We ran HSE06 hybrid DFT on monoclinic LaYbH$_2$O$_4$ in Pm, #6 (-2.4% isotropic strain within the (100) plane) (remark: 4f levels left out) and found that its calculated band gap E$_g$ is 5.53 eV.
When cubic Pb$_2$SnTiO$_6$ in Fm$\bar{3}$m, #225 is calculated with AM05, the calculated band gap E$_g$ is 2.62 eV.
We ran HSE06 hybrid DFT on orthorhombic In$_3$PAs$_2$ in Imm2, #44 and found that its calculated band gap E$_g$ is 0.69 eV. When In3PAs2 (alloy, F-43m) is measured, the band gap is 0.7 eV (0 K, transmission edge and photoluminescence).
We ran DFT (PBEsol) on CuZr2Sb3 in P-4m2 (+2% biaxial strain in the (001) plane) and found that its calculated band gap E$_g$ is 0.00 eV.
We ran HSE06 hybrid DFT on YAlGeO5 in Pbam (+2.25% shear strain between [100] and [001]) and found that its calculated band gap E$_g$ is 5.91 eV.
When tetragonal HfIrSi$_5$ in P4/mmm, #123 (lattice parameters set to HfIrGa$_5$ values) is calculated with HSE06 hybrid DFT, the calculated band gap E$_g$ is 0.00 eV.
We ran HSE06 hybrid DFT on SrCu in P63/mmc and found that its calculated band gap E$_g$ is 0.00 eV.
We ran MS1 on rhombohedral LaGaO3 in R-3c (at 1.5 GPa) and found that its calculated band gap E$_g$ is 4.05 eV. Experimentally, LaGaO3 (orthorhombic perovskite, Pnma) at ambient pressure has a band gap of 4.4 eV.
We ran DFT (PBEsol) on trigonal CoNi$_3$SiGe in P3m1, #156 (pressure: 3 GPa) and found that its calculated band gap E$_g$ is 0.00 eV.
We ran DD-r²SCANH on hexagonal CaCdPH in P6$_3$mc, #186 and found that its calculated band gap E$_g$ is 1.98 eV.
We ran HISS on trigonal Ru$_4$NiCu$_5$ in P3m1, #156 and found that its calculated band gap E$_g$ is 0.00 eV.
We ran TM on Heusler MnCo$_2$Ge (+2% isotropic strain within the (111) plane) and found that its calculated band gap E$_g$ is 0.00 eV. When unstrained MnCo2Ge (L21 Heusler, Fm-3m) is measured, the band gap is 0 eV (metallic, no gap).
When AuCu3-type ScGa$_3$ is calculated with HSE06 hybrid DFT, the calculated band gap E$_g$ is 0.00 eV. Experimentally, it has a band gap of 0 eV (a metal, no gap).
We ran HSE06+D3(BJ) on orthorhombic ordered Mo$_{0.75}$W$_{0.25}$S$_2$ in Imm2, #44 and found that its calculated band gap E$_g$ is 1.41 eV.
When hexagonal HfCo$_3$B$_2$ in P6/mmm, #191 is calculated with HSE06 hybrid DFT, the calculated band gap E$_g$ is 0.00 eV.
We ran HSE06+D3 on triclinic C$_{18}$H$_{12}$N$_4$ in P$\bar{1}$, #2 (+1.5% isotropic strain within the (001) plane) and found that its calculated band gap E$_g$ is 2.40 eV.
We ran r²SCAN+D3(BJ) on triclinic C$_{50}$H$_{60}$N$_4$S$_2$ in P$\bar{1}$, #2 (pressure: 2 GPa) and found that its calculated band gap E$_g$ is 0.74 eV.
When trigonal GaBP$_2$ in P3m1, #156 (-0.8% isotropic strain within the (11$\bar{2}$0) plane) is calculated with v2-sregTM (remark: doubtful: the gap is so narrow that the bands may be crossed or inverted), the calculated band gap E$_g$ is 0.13 eV.
We ran AM05 on cubic In$_3$S$_4$ in Fd$\bar{3}$m, #227 (-2% isotropic strain within the (001) plane) and found that its calculated band gap E$_g$ is 0.00 eV.
When kesterite Cu2ZnSiS4 in I-4 is calculated with r²SCAN+D3(BJ), the calculated band gap E$_g$ is 2.16 eV. Measurements on Cu2ZnSiS4 (α, orthorhombic) find a band gap of 3.04 eV.
We ran HSE06 hybrid DFT on Pb3O4 in Pbam and found that its calculated band gap E$_g$ is 2.04 eV. When Pb3O4 (red lead, P42/mbc) is measured, the band gap is 2.14 eV.
We ran r²SCAN+rVV10 on cubic silver tetracyanoborate in P$\bar{4}$3m, #215 (+0.8% isotropic strain within the (001) plane) and found that its calculated band gap E$_g$ is 4.59 eV.
When monoclinic MgPb$_3$S$_4$ in C2/m, #12 (-1% isotropic strain within the (001) plane) is calculated with DFT-LDA, the calculated band gap E$_g$ is 0.58 eV.
When Zr5Rh4Co in P4/mmm (on the lattice of Ti5Rh4Co) is calculated with WC, the calculated band gap E$_g$ is 0.00 eV.